First-principles data

Crystal & Space group & Case & measured & Theory & Calculated band gap [eV] \\
\hline
triclinic CsH$_3$Se$_{10}$Si$_4$ & P-1, No. 2 & - & - & r²SCAN+rVV10 & 2.7 \\
beta-NaS & P63/mmc & - & - & DFT-HSE06 & 2.3 \\
trigonal BrFPd & P3m1, No. 156 & - & - & DFT-HSE06 & 2.4 \\
cubic B$_3$ClNa$_4$O$_{12}$Si$_3$ & P-43n, No. 218 & - & - & r²SCAN+rVV10 & 5.9 \\
hexagonal LiNaO & P6$_3$/mmc, No. 194 & - & - & DFT-HSE06 & 4.7 \\
monoclinic HgCl$_2$·H$_2$O & P2$_1$, No. 4 & - & - & DFT-HSE06 & 4.2 \\
monoclinic tantalum oxide triiodide (TaOI$_3$) & C2/m, No. 12 & - & - & DFT-HSE06 & 1.8 \\
tetragonal BaLa$_2$Se$_4$ & I-42d, No. 122 & - & - & r²SCAN+rVV10 & 2.2 \\
ThC2 & I4/mmm & - & ThC2 (C2/c): band gap 0 eV (metallic, no gap) & DFT-r2SCAN & 0.0 \\
rhombohedral BiLiSe$_2$ & R-3m, No. 166 & - & - & DFT-HSE06 & 1.5 \\
PtSiS & P213 & - & - & DFT-HSE06 & 2.0 \\
monoclinic magnesium tungsten oxide (MgWO$_4$) & P2/c, No. 13 & - & band gap 4.95 eV (77 K, excitation threshold of thermally stimulated luminescence) & DFT-HSE06 & 4.4 \\
orthorhombic BrHOZn & P2$_1$2$_1$2$_1$, No. 19 & - & - & r²SCAN+rVV10 & 3.8 \\
tetragonal bismuth(III) phosphate (BiPO$_4$) & I4$_1$/amd, No. 141 & - & BiPO4 (P21/c): optical gap 3.8 eV (from a Tauc plot for an indirect gap, at an unstated temperature, by diffuse reflectance, on a powder) & r²SCAN+rVV10 & 5.1 \\
rhombohedral CdLi$_4$N$_2$ & R3m, No. 160 & - & - & r²SCAN+rVV10 & 1.1 \\
orthorhombic B$_2$CoNi$_2$Y & Cmmm, No. 65 & - & - & DFT-r2SCAN & 0.0 \\
orthorhombic PdSSn & Pca2$_1$, No. 29 & - & - & DFT-HSE06 & 0.4 \\
RbNbCl6 & R-3 & - & - & DFT-HSE06 & 3.3 \\
cubic BaNbO$_3$ & - & - & - & r²SCANh & 0.0 \\
monoclinic vanadium antimonate (VSbO$_4$) & P2$_1$/m, No. 11 & - & - & DFT-HSE06 & 3.1 \\
tetragonal Si$_2$SrTc$_2$ & I4/mmm, No. 139 & - & - & DFT-r2SCAN & 0.0 \\
orthorhombic GeO$_3$Pd & Pmma, No. 51 & - & - & DFT-HSE06 & 2.8 \\
trigonal CaO$_6$SnTe & P312, No. 149 & - & - & GW (G0W0@r²SCAN) & 5.4 \\
tetragonal AlAuTe$_2$ & I-42d, No. 122 & - & - & DFT-HSE06 & 1.2 \\
trigonal calcium metatantalate (CaTa$_2$O$_6$) & P-3, No. 147 & - & CaTa2O6 (phase not stated): band gap 4.0 eV & DFT-r2SCAN & 4.8 \\
cubic Mg$_2$PbTl & Fm-3m, No. 225 & - & - & DFT-r2SCAN & 0.0 \\
BaLaTl2 & Fm-3m & - & - & DFT-PBE & 0.0 \\
rhombohedral HNaSe & R3m, No. 160 & - & - & DFT-HSE06 & 3.6 \\
defect chalcopyrite CdGa2Te4 & I-4 & - & - & GW (G0W0@r²SCAN) & 2.3 \\
ScRh(BO3)2 & R-3 & - & - & DFT-HSE06 & 3.7 \\
hexagonal AuNiSn$_2$ & P6$_3$/mmc, No. 194 & spin polarization neglected & - & DFT-r2SCAN & 0.0 \\
tetragonal CdRbSb & P4/nmm, No. 129 & - & - & DFT-HSE06 & 0.1 \\